formula; space group; system; experimental value; theory; remark; result
HgMg₂Ge; Fm-3m; -; -; DFT (LDA); -; lowest ω_opt(Γ) (< 0 if imaginary) 72.72 cm⁻¹
BaTa2O6; C2/m; -; BaTa2O6 (phase not stated): static permittivity = 22 (film); DFT-PBEsol; -; εs 14.2
aluminium trichloride (AlCl₃); R-3; -; -; vdW-DF2; without LO-TO splitting; ω_max(Γ) 406 cm⁻¹
AgAuAl2O4; P-3m1; 2 + 2 superlattice; -; DFT-PBEsol; -; "hole effective mass (harmonic mean over directions) 1.056 m_e; Hill shear modulus 68.14 GPa; isotropic Young's modulus in the Voigt–Reuss–Hill (VRH) scheme 181.7 GPa; isotropic Poisson ratio (VRH) 0.333"
Au₃Nb; Pmmn; -; -; PET-OMat-S (machine-learned potential); -; "Hill shear modulus 50.03 GPa; isotropic Young's modulus in the Voigt–Reuss–Hill (VRH) scheme 135.8 GPa; isotropic Poisson ratio (VRH) 0.357; polycrystalline longitudinal sound velocity 3.754 km s⁻¹; vt (polycrystal) 1.772 km s⁻¹; ΘD (elastic) 227.3 K"
Cu₃Sc₄; R-3m; -; -; DFT (LDA); -; computed energy gap 0.00 eV
rock-salt SrO; Fm-3m; -1.2% biaxial strain in the (110) plane; unstrained SrO (Fm-3m): volume = 17.01 Å³/atom (diffraction); PET-OMAD-S (machine-learned potential); -; average volume per atom 16.5 A^3/atom
Zr2N2Te; P63/mmc; +1% biaxial strain in the (0001) plane; -; PET-MAD-S 1.6 (machine-learned potential); -; "strain-induced change in total energy 2.861 meV atom⁻¹; mean biaxial stress (tension positive) 2.693 GPa"
barium disulfide (BaS₂); Immm; -; BaS2 (C2/c): band gap = 2.72 eV (nanostructure, diffuse reflectance); B3PW91; -; computed energy gap 2.46 eV
chalcopyrite CuBSe₂; -; -; -; PET-OMAD-S (machine-learned potential); -; "elastic stiffness coefficient c44 62.51 GPa; isotropic Poisson ratio (VRH) 0.280; polycrystalline longitudinal sound velocity 5.271 km s⁻¹; vt (polycrystal) 2.914 km s⁻¹; ΘD (elastic) 379.4 K"
Be₃Ba₃AsP₂H₃; R3; -; -; DFT-HSE06; -; computed energy gap 2.10 eV
B₃As₂Sb; I-4m2; +2% biaxial strain in the (001) plane; -; OFR2; -; computed energy gap 0.63 eV
1T-VSe2; P-3m1; +4.5% shear strain between [1-100] and [11-20]; -; LDA (VWN); -; total magnetic moment per atom 0.04 Bohr magnetons per atom
VFeSb; P63/mmc; -; -; HSE12; "doubtful; without LO-TO splitting"; ω_max(Γ) 234 cm⁻¹
orthorhombic diantimony triselenide; Pnma; +1% uniaxial strain along [001]; "Sb2Se3 (orthorhombic, Pnma): a = 11.775, b = 3.975, c = 11.626 Å (300 K, Pnma setting, powder XRD, on the paper's own axes); unstrained Sb2Se3 (orthorhombic, Pnma): density = 5.81 g/cm³"; HSE06+D3; -; "a-axis lattice constant 12.00 Å; lattice constant b 3.956 Å; c lattice constant 11.67 Å; crystallographic density Dx 5.762 g/cc; mean NN distance 2.620 Å; minimum distance from Sb to its nearest neighbors 2.580 Å"
Ti₃WN₄; Pmm2; -; -; DFT-PBEsol; -; average volume per atom 9.6 A^3/atom